Computed values

PBEsol+D3(BJ) run on Cs2LiBiCl6 (P4/mmm, no. 123) finished: calculated E_g (direct) = 0.930 eV
HSE06@PBE run on ZnTe (F-43m), +1% biaxial strain in the (001) plane finished: calculated E_g (direct) = 1.818 eV; vs observed: unstrained ZnTe (F-43m): band gap 2.26 eV (bulk)
PBE run on SnO2 (P63/mmc) finished: calculated E_g (direct) = 1.668 eV; vs observed: SnO2 (P42/mnm): band gap 3.5 eV (n-type electrode)
HSE06@PBE run on AsSbSTe2, 2D sheet, -1.5% biaxial strain in its plane finished: calculated E_g (direct) = 1.562 eV
LAK run on Mg2HgZnO4 (P4mm, no. 99) (remark: doubtful: the gap is so narrow that the bands may be crossed or inverted) finished: calculated E_g (direct) = 0.871 eV
PBEsol run on CLYC (Cs2LiYCl6), +2% uniaxial strain along [110], other dimensions held finished: calculated E_g (direct) = 4.831 eV; vs observed: unstrained Cs2LiYCl6 (Fm-3m): band gap 7.5 eV (estimate from optical spectroscopy)
HSE06 run on Mg2AsCl (R3m), +3% biaxial strain in the (0001) plane finished: calculated E_g (direct) = 0.684 eV
PBE run on Ba2BiNbO6 (I4/m) finished: calculated E_g (direct) = 2.192 eV; vs observed: Ba2BiNbO6 (double perovskite, R-3): smallest direct gap 3.24 eV (film, UV-vis transmission and reflection)
B3LYP run on SrCaTi2O6 (I-42m), +3% shear strain between [100] and [001] finished: calculated E_g (direct) = 4.157 eV
HSE06@PBE run on InGa2N3 (P63mc, no. 186), +3% uniaxial strain along [11-20] finished: calculated E_g (direct) = 1.542 eV
r2SCAN run on CuAlCl4 (P2/m) finished: calculated E_g (direct) = 2.349 eV; vs observed: CuAlCl4 (P-42c): optical gap 4.3 eV (powder, diffuse reflectance edge)
PBEsol run on alpha-GeTe (R3m) finished: calculated E_g (direct) = 0.476 eV
HSE06@PBE run on SrSnO2 (Cmc21, no. 36) finished: calculated E_g (direct) = 1.613 eV
HSE06 run on thortveitite-type Cd2As2O7 finished: calculated E_g (direct) = 3.801 eV
mBJ run on Al2AsSb (P3m1, no. 156) finished: calculated E_g (direct) = 0.975 eV
GW (G0W0 from PBEsol) run on CaF2 (P42/mnm, no. 136), +3.6% biaxial strain in the (001) plane, other dimensions held finished: calculated E_g (direct) = 10.09 eV; vs observed: unstrained CaF2 (Fm-3m): smallest direct gap 12.1 eV (far-UV reflectance)